With PBE+D3(BJ), we obtain for Hg2PI [R3m] (-1.2% [11-20] uniaxial strain) a mean atomic volume of 31.7 Å³/atom.

Calculations on Ge4S6TeSe [Pm] (with the lattice vectors of Sn4S6TeSe) with r²SCAN+rVV10 yield a DOS near EF (about ±0.4 eV) of 0.218 states/eV per atom.

Calculations on InGaBiI [P63mc] with DFT (PBE) yield a mean atomic volume of 37.7 Å³/atom.

With PET-OMat-S (machine-learned potential), we obtain for PtNiGe [P63/mmc] (under 10 GPa) a mean atomic volume of 13.1 Å³/atom.

With DFT (PBEsol), we obtain for anti-K2NiF4-type Ca4Sb2O ((001)-plane biaxial strain: -1%) a lowest ω_opt(Γ) (< 0 if imaginary) of 50.45 cm-1.

With DFT (PBEsol), we obtain for MgCd2S2Se [P3m1] a theoretical energy gap of 1.02 eV.

Calculations on HfZr2TiO8 [Cm] ((010)-plane biaxial strain: +0.75%) with DFT (PBEsol) yield a mean atomic volume of 13.5 Å³/atom.

With DFT (PBEsol), we obtain for BiSc2GaN4 [C2/m] an effective mass of electrons of 0.88 m_e.

Calculations on an atomically thin sheet of GeS (germanium monosulfide) (with the lattice vectors of GeSe) with HSE06 hybrid DFT yield a theoretical energy gap of 2.42 eV.

Calculations on NiRhCo2 [P3m1] with DFT (PBEsol) yield a mean atomic volume of 11.4 Å³/atom.

With DFT (PBE), we obtain for tetragonal perovskite PTO (+3% [100] uniaxial strain) a mean atomic volume of 14.1 Å³/atom. As measured, unstrained PbTiO3 (P4mm) has a volume of 12.66 Å³/atom (90 K, diffraction).

With PBE+D3(BJ), we obtain for zinc-blende GaAs [F-43m] (-4.5% uniaxial strain along [111]) a mean atomic volume of 22.8 Å³/atom. When unstrained GaAs (F-43m) is measured, the volume is 22.59 Å³/atom (diffraction).

With DFT-LDA, we obtain for grattarolaite (Fe3PO7) [R3m] ((0001)-plane biaxial strain: +2.4%, cell clamped out of plane) (remark: not the ground state) a theoretical energy gap of 0.57 eV.

Calculations on wurtzite aluminum phosphide [P63mc] with GLLB-SC yield a theoretical energy gap of 3.30 eV. In the lab, AlP (phase not stated) shows a band gap of 2.45 eV (approximate).

Calculations on Ga7AlP3As5 [Pm] (-2% biaxial strain in the (001) plane) with PET-OMAD-S (machine-learned potential) yield a mean atomic volume of 21.1 Å³/atom.

With r²SCAN+D3(BJ), we obtain for rock-salt gallium nitride [Fm-3m] an E_f of -0.28 eV per atom. Experimentally, GaN (P63mc) has a formation enthalpy of -37.7 kcal/mol (standard heat of formation extracted from N2 equilibrium pressure curve, equilibrium N2 pressure).